Calculations on Ti3NbSn2 (space group Cmmm, orthorhombic) with r2SCAN yield a V/N of 18.4 Å^3/atom.
Calculations on GaAs3O9 (space group Cc, monoclinic) with r2SCAN yield a V/N of 13.3 Å^3/atom.
Calculations on Ba3GaSb3 (space group Pnma, orthorhombic) with r2SCAN+rVV10 yield a V/N of 37.6 Å^3/atom.
With r2SCAN, we obtain for Ag5Zn2Ga2 (space group P-1, triclinic) a V/N of 16.4 Å^3/atom.
With r2SCAN, we obtain for Cr3Ni5 (space group Cmmm, orthorhombic) a V/N of 11.4 Å^3/atom.
Calculations on Np2S3 (space group Pnma, orthorhombic) with r2SCAN yield a V/N of 23.1 Å^3/atom.
With r2SCAN+rVV10, we obtain for Sr2CaBi2 (space group P-3m1) a V/N of 38.1 Å^3/atom.
With r2SCAN, we obtain for EuTa2O6 (space group Pnma, orthorhombic) a V/N of 13.0 Å^3/atom. When EuTa2O6 (Pnma) is measured, the volume is 13.12 Å³/atom (diffraction).
Calculations on Au2PdAl (space group P4/mmm, tetragonal) with r2SCAN yield a V/N of 15.9 Å^3/atom.
Calculations on CaZnSnF6 (space group P312, trigonal) with r2SCAN yield a V/N of 15.3 Å^3/atom.
With r2SCAN, we obtain for Pt6InBi (space group P4/mmm, tetragonal) a V/N of 16.9 Å^3/atom.
Calculations on Tl3V2F7 (space group I4/mmm, tetragonal) with r2SCAN+U yield a V/N of 16.1 Å^3/atom.
Calculations on ZrInAl2 (space group I-4m2, tetragonal) with r2SCAN yield a V/N of 19.0 Å^3/atom.
Calculations on Li5Cr2V5O12 (space group P1, triclinic) with r2SCAN+U yield a V/N of 8.9 Å^3/atom.
Calculations on Sr2Ca3As3 (space group P6_3/mcm, hexagonal) with r2SCAN+rVV10 yield a V/N of 28.7 Å^3/atom.
Calculations on Ca2HfSnO6 (space group P2_1/c, monoclinic) with r2SCAN yield a V/N of 12.5 Å^3/atom.
With r2SCAN+U, we obtain for K5UO5 (space group C2/m, monoclinic) a V/N of 19.1 Å^3/atom.
Calculations on CaMg2Zn (space group Cmcm, orthorhombic) with r2SCAN yield a V/N of 24.2 Å^3/atom.
With r2SCAN+rVV10, we obtain for CsCdP (space group P4/nmm, tetragonal) a V/N of 29.0 Å^3/atom.
Calculations on Sr3Sb (space group Pnma, orthorhombic) with r2SCAN+rVV10 yield a V/N of 42.8 Å^3/atom.
With r2SCAN+U, we obtain for EuNpO3 (space group Pnma, orthorhombic) a V/N of 15.7 Å^3/atom.
With r2SCAN, we obtain for Ni7Cu (space group Fm-3m, cubic) a V/N of 10.6 Å^3/atom.
With r2SCAN+U+rVV10, we obtain for TlMnNpBr6 (space group P-31c) a V/N of 34.8 Å^3/atom.
Calculations on CdNiCl5 (space group C2/c) with r2SCAN+U yield a V/N of 23.8 Å^3/atom.